First-principles data

Task: estimate the r2SCAN+SOC result for AlInMg [Imma, orthorhombic].
Answer: theoretical VBM–CBM gap 0.00 eV

Q: What does SG4 give for Nb3AlC2N2 [P3m1]?
A: The V/N is 12.7 Å³/atom.

Task: estimate the r2SCAN+SOC result for InZr2C [R3m, rhombohedral].
Answer: V/N 18.4 Å³/atom

Q: What does SevenNet-l3i5 (machine-learned potential) give for Pd4SiGe3 [Pmm2, orthorhombic]?
A: The formation energy per atom is 0.32 eV per atom.

Q: What does PET-OMat-S (machine-learned potential) give for CuNiIrBa [R3m, rhombohedral] (+1.6% biaxial strain in the (0001) plane)?
A: The lowest zone-centre optic mode frequency (negative when imaginary) is 46.75 cm⁻¹.

Task: estimate the PBEsol result for MgCdZn2Te3S [Cm].
Answer: V/N 28.1 Å³/atom

Q: What does PET-OMAD-S (machine-learned potential) give for NaAlO2 (sodium aluminate) [P6_3/mmc, hexagonal]?
A: The V/N is 11.2 Å³/atom.

Task: estimate the HSEsol+SOC result for ZnY2 [P4/mmm].
Answer: theoretical VBM–CBM gap 0.00 eV

Measurements on unstrained HgCu2GeS4 (high-temperature orthorhombic, Pmn21) find a band gap of 1.6 eV.
Task: estimate the HSE06 result for stannite HgCu2GeS4 (-0.75% uniaxial strain along [110]).
Answer: theoretical smallest direct gap 1.224 eV, E(ε) − E(0) 0.314 meV per atom and uniaxial stress (tension positive) -0.667 GPa

Q: What does HSE06 give for ZnGeTe2 [R3m]?
A: The theoretical smallest direct gap is 1.773 eV.

Q: What does PET-OMat-S (machine-learned potential) give for RhPt5 [P4/mmm, tetragonal]?
A: The V/N is 15.4 Å³/atom.

Task: estimate the PBEsol result for Al2CO (aluminum monoxycarbide) [I-42d, tetragonal].
Answer: theoretical smallest direct gap 2.171 eV

Q: What does r²SCAN give for LaHTeSe [Pm]?
A: The V/N is 27.7 Å³/atom.

Q: What does PBEsol give for Sr2RuGa [R3m] (-1.5% biaxial strain in the (0001) plane)?
A: The lowest zone-centre optic mode frequency (negative when imaginary) is 73.21 cm⁻¹.

Task: estimate the PET-MAD-S 1.6 (machine-learned potential) result for Ga3In2P4Sb [R3m, rhombohedral].
Answer: V/N 24.1 Å³/atom

Q: What does HSE12 give for AlCs2H5 [P4/mmm, tetragonal]?
A: The theoretical VBM–CBM gap is 3.46 eV.

Q: What does r²SCAN give for ScAl2 [P63/mmc]?
A: The phonon-limited in-plane resistivity ρ_ab at 300 K is 16.91 μΩ-cm, the 300 K lattice-scattering resistivity along c is 15.26 μΩ-cm, the λ_ep is 0.247 and the electron MFP at 300 K is 9.535 nm.

Q: What does r²SCAN give for Sr2LiNS [P4/mmm, tetragonal]?
A: The ρ is 3.651 g/cc, the average nearest-neighbor distance is 2.462 Å, the lattice parameter along the a axis is 5.128 Å, the lattice constant c is 3.948 Å and the mean distance between the strontium site and the 2 closest atoms is 2.564 Å.

In experiments on ZnMgO2 (alloy, P63mc), the band gap is 4.5 eV (film).
Q: What does rMS-RPBEl give for ZnMgO2 [P4/nmm, tetragonal] (at 4 GPa)?
A: The theoretical smallest direct gap is 3.183 eV.

Q: What does rVV10 give for Hf2AsTe2 [C2/m, monoclinic]?
A: The V/N is 26.6 Å³/atom.

Task: estimate the PBEsol result for YGaCO [R-3m].
Answer: c13 96.62 GPa, c33 252.7 GPa, c44 88.57 GPa, ν_H 0.242, isotropic aggregate V_P 7.064 km s⁻¹ and polycrystalline transverse sound velocity 4.123 km s⁻¹

Task: estimate the OFR2 result for MgYPdAg [F-43m].
Answer: V/N 19.5 Å³/atom

Task: estimate the r²SCAN result for K2Ca2BiAs [P4mm] (+1.5% biaxial strain in the (001) plane) (remark: without LO-TO splitting).
Answer: ω_max(Γ) 205 cm⁻¹

As measured, unstrained CdO (Fm-3m) has a volume of 12.95 Å³/atom (diffraction).
Task: estimate the SCAN result for CdO (cadmium oxide) [Fm-3m, cubic] (-1.2% biaxial strain in the (001) plane).
Answer: V/N 12.8 Å³/atom